First-principles data

compound, symmetry, system, functional, remark, result, experimental value
K3CrH6, "Fm-3m, no. 225", -, GGA-PBEsol, -, electron effective mass m* 0.81 m_e, -
Tl3Al2GaSe4Te2, "Cm, no. 8", -, rVV10, -, mixing energy relative to Tl3Ga3Se4Te2 and Tl3Al3Se4Te2 in the Cm structure -16.92 meV/atom, -
RhTaO4, P2/c, "Pt substituting for Rh, 1 in 4", OFR2, doubtful: it includes the strain energy of another functional's geometry, substitution energy E_sub 1.9 eV, -
HfTaMn2, "P4/mmm, no. 123", "(110) face, 6.5 Å thick", BEEF-vdW, -, net magnetization 0.6 μ_B/atom, -
KYRuH6, F-43m, "neutral Y-on-Ru antisite, 72-atom cell", HSE, -, computed largest gap near EF 1.682 eV; computed E_LUMO − E_HOMO 1.682 eV; total spin moment per cell 1 μB, -
Na2HfI6, R-3, -, LDA, -, computed energy gap 2.1 eV, -
In2Ga2P3As, "P3m1, no. 156", "(11-20) face, 10.1 Å thick", HSE, -, mean distance to the closest neighbouring atom 2.429 Å; film thickness (nucleus to nucleus) 9.019 Å; smallest interatomic separation 2.286 Å, -
Ti2NbB4, Immm, "(010) surface, 8.1 Å film", LDA, -, N(E) within ~0.2 eV of EF 0.562 states/eV per atom, -
Sc3BiTe2, I4/mmm, "(110) surface, 8.8 Å film", GGA-PBEsol, -, surface energy 0.4 J m-2, -
SnS2, "Fd-3m, no. 227", "Sn-site Cu (Cu_Sn), 6.25% Cu substitution", DD-r²SCANH, doubtful, computed largest gap near EF 0.798 eV; computed E_LUMO − E_HOMO 0.798 eV, "undoped SnS2 (berndtite, P-3m1): band gap = 2.1 eV"
Ge2Sb4Se3Te5, "Cm, no. 8", "Se-site As (As_Se) (next to 3 Sb), 1 in every 9 substituted", r²SCAN+rVV10, -, computed E_LUMO − E_HOMO 0.000 eV, -
W2Mo9, "C2/m, no. 12", -, EAM (force field), -, softest optical mode frequency at q = 0 (negative if unstable) 89.07 cm-1, -
Y3Si, Pnma, "neutral Si vacancy, 32-atom cell", HSEsol, -, N(E) within ~0.4 eV of EF 0.866 states/eV per atom, -
Cs3RbTl2Cl10, Pmm2, -, GGA-PBEsol, -, volume per atom 35 Å³ per atom, -
ordered Sn0.6Ge0.4, "Cm, no. 8", "Sn-site Sb (Sb_Sn) (site 6 of 6), 1 in every 18 substituted", r²SCAN, -, substitution energy E_sub 0.0 eV, -
ordered Ba0.5Ca1.5Ge, "Pmc21, no. 26", "(110) face, 8.6 Å thick", r²SCAN, -, electron affinity 2.0 eV, -
Pd2InSb, P21/c, "(001) surface, 9.2 Å film", r²SCAN, -, N(E) within ~0.2 eV of EF 0.371 states/eV per atom, -
Ba8Mg, "I4/mmm, no. 139", "(101) face, 9.0 Å thick", BEEF-vdW, doubtful: it includes the strain energy of another functional's geometry, surface energy 0.4 J m-2, -
CdGaSbSe, "R3m, no. 160", "Sb-site Te (Te_Sb), 1 in every 13 substituted", r²SCAN, doubtful, substitution energy E_sub 0.2 eV, -
SrSn2Te3, "Immm, no. 71", -, r²SCAN, -, electron effective mass m* 0.13 m_e, -
Au6Ag2In, "C2/m, no. 12", "(010) face, 8.3 Å thick", r²SCAN, -, mean distance to the closest neighbouring atom 2.859 Å; film thickness (nucleus to nucleus) 7.008 Å; smallest interatomic separation 2.837 Å, -
MnBiVO5, P-1, "Mo substituting for V, 1 in 4", HSE, -, computed largest gap near EF 1.692 eV; computed E_LUMO − E_HOMO 1.692 eV; total spin moment per cell 1 μB; largest on-site spin moment 4.405 μB, "undoped MnBiVO5 (P-1): band gap = 1.8 eV (powder, diffuse reflectance)"
IrRh2Al4, "Cmmm, no. 65", -, HSE, -, bulk modulus B0 186 GPa, -
FePO4, C2221, "Co substituting for Fe, 1 in 4", PBEsol+U, not the ground state, computed largest gap near EF 1.269 eV; computed E_LUMO − E_HOMO 1.269 eV, -